Simulation summary

We ran optB88-vdW on hexagonal hafnium zirconium tin carbide (HfZrSnC) in P-6m2 and found that its volume is 17.8 Å³/atom.
We ran B1WC on cubic magnesium mercury telluride (Mg3HgTe4) in P-43m and found that its volume is 33.3 Å³/atom.
We ran PET-OMat-S (machine-learned potential) on Cs2MnCl4Br2 in I4/mmm and found that its volume is 33.9 Å³/atom.
When Li2ZnGeTe4 in I-4 is calculated with r2SCAN, the volume is 30.0 Å³/atom.
When monoclinic Pt6CdAg3 intermetallic in Pm is calculated with PET-OMAD-S (machine-learned potential), the volume is 15.7 Å³/atom.
We ran SevenNet-0 (machine-learned potential) on NaAuO2 in Cmcm and found that its volume is 15.9 Å³/atom.
When rhombohedral B7P2As3Sb2 in R3m is calculated with PBEsol, the volume is 14.2 Å³/atom.
We ran MS1 on trigonal hafnium tantalum molybdenum carbide (Hf2Ta3MoC6) in P-3m1 and found that its volume is 11.3 Å³/atom.
We ran HISS on cubic MoCd4 intermetallic in Im-3m and found that its volume is 28.5 Å³/atom.
We ran PET-OMAD-S (machine-learned potential) on rock-salt TaC in Fm-3m (+1.5% uniaxial strain along [110]) and found that its volume is 11.0 Å³/atom. As measured, unstrained TaC (Fm-3m) has a volume of 11.04 Å³/atom (diffraction).
We ran r2SCAN on cubic V3In intermetallic in Pm-3n (at 6 GPa) and found that its volume is 14.6 Å³/atom.
We ran r2SCAN on L12 Ni3Co in Pm-3m (+1.6% biaxial strain in the (001) plane) (remark: doubtful: the cells may be in different spin or electronic states, so their differences needn't come from the stated change) and found that its volume is 10.7 Å³/atom.
When hexagonal YHfCu4Al2 intermetallic in P-6m2 is calculated with rVV10, the volume is 16.6 Å³/atom.
When AcSCl in F-43m (-1% biaxial strain in the (111) plane) is calculated with BEEF-vdW, the volume is 29.5 Å³/atom.
We ran r2SCAN on tetragonal rubidium gallium fluoride (Rb2GaF5) in P4/mmm and found that its volume is 18.7 Å³/atom.
When triclinic cesium tin aluminum fluoride (CsSnAlF6) in P1 is calculated with AM05, the volume is 17.9 Å³/atom.
We ran SCAN+rVV10 on trigonal TaCrSiC3 in P3m1 and found that its volume is 11.9 Å³/atom.
When Ca6Mg2N in Fm-3m is calculated with SOGGA, the volume is 29.6 Å³/atom.
When In3GaAlAs2Sb3 in Cm is calculated with r2SCAN, the volume is 29.8 Å³/atom.
We ran GFN1-xTB (tight binding) on Ga3AlSbP3 in Pm and found that its volume is 23.4 Å³/atom.
We ran PBEsol on tetragonal beryllium cadmium mercury selenide (Be2CdHgSe4) in I-4 and found that its volume is 21.8 Å³/atom.
We ran HSE06 on monoclinic barium silver bismuth selenide (BaAgBiSe3) in P21/m and found that its volume is 29.2 Å³/atom.
We ran vdW-DF3-opt2 on tetragonal tantalum silicide (Ta2Si) in I4/mcm and found that its volume is 16.0 Å³/atom.
We ran r2SCAN on Z-phase TaCrN in P4/nmm (+1.5% biaxial strain in the (001) plane) and found that its volume is 11.3 Å³/atom.
We ran PBEsol on tetragonal calcium magnesium silicide (CaMgSi) in P4/nmm and found that its volume is 22.8 Å³/atom. As measured, CaMgSi (Pnma) has a volume of 22.68 Å³/atom (100 K, diffraction).
We ran LDA on rhombohedral Cd2STe in R-3m (at 2 GPa) and found that its volume is 22.4 Å³/atom.
We ran LDA on triclinic SO2 in P1 (at 2 GPa) and found that its volume is 12.8 Å³/atom. In experiments on SO2 (Aea2) at ambient pressure, the volume is 18.45 Å³/atom (143 K, diffraction).
We ran HSE06 on rhombohedral B5P3Sb2 in R3m (+1% biaxial strain in the (0001) plane) and found that its volume is 14.3 Å³/atom.
When In2PbI4 in C2/m is calculated with MACE-MPA-0 (machine-learned potential), the volume is 48.3 Å³/atom.
When cubic Pd2AgZn intermetallic in Fm-3m (at 16 GPa) is calculated with HSE06, the volume is 13.9 Å³/atom.
We ran HSE12s on monoclinic In3GaN2SbAs in Cm and found that its volume is 20.8 Å³/atom.
When trigonal Al2B2P3As in P3m1 is calculated with r2SCAN, the volume is 16.5 Å³/atom.